Calculated properties

paraelectric barium aluminate, uniaxially strained by +1.5% along [11̄00] | DFT (r2SCAN) | average volume per atom: 15.0 Å^3/atom [measured: unstrained BaAl2O4 (P6322): volume 14.88 Å³/atom (diffraction)]
Mg3Cu3S4Te2 (P3m1), at 4 GPa | DFT-PBEsol | average volume per atom: 20.6 Å^3/atom